First-principles data

With DFT-PBEsol, we obtain for a MgCdTe2(11-20) slab in P3m1 (film thickness 4.6 Å) an electron affinity (EA) of 3.20 eV. Calculations on a corundum-type In2O3(0001) slab (film thickness 7.2 Å) with HSE06@PBE yield a computed energy gap of 3.15 eV. Measurements on bulk In2O3 (corundum (α), R-3c) find an optical gap of 3.7 eV. With DFT-PBEsol, we obtain for a (101) film of SrNi2As2 (thickness t ≈ 8 Å (ordered-cell indices)) a lattice constant a of 4.120 Å, a b of 10.95 Å, a mean nearest-neighbor separation of 2.432 Å and a distance between the outermost atomic planes of 6.738 Å. Calculations on a sheet of Janus PtSSe in P3m1 (2-layer) with PBE+D3(BJ) (remark: doubtful) yield an electron affinity (EA) of 5.32 eV. With DFT-PBEsol, we obtain for the (11-20) surface of Ga2S3 in R-3 (9.3 Å film) (remark: doubtful: the cells may differ in a second way, such as a distortion that only some of them made, so their differences needn't come from the stated change) an electron affinity (EA) of 4.95 eV. With DFT-PBE, we obtain for a Ga4AlAs4Sb(100) slab in Imm2 (film thickness 8.3 Å) a surface energy of 0.54 J/m2. Calculations on rock-salt NaBr with DFT-PBEsol yield a V/N of 25.9 A^3/atom. Experiment gives it a volume of 26.65 Å³/atom (305 K, diffraction). Calculations on a fcc Cu(111) slab (film thickness 12.6 Å) with DFT-PBEsol yield a work function of 4.89 eV. In the lab, the (111) surface of Cu (Fm-3m) shows a work function of 4.94 eV (fcc, single crystal, (111) face, photoemission).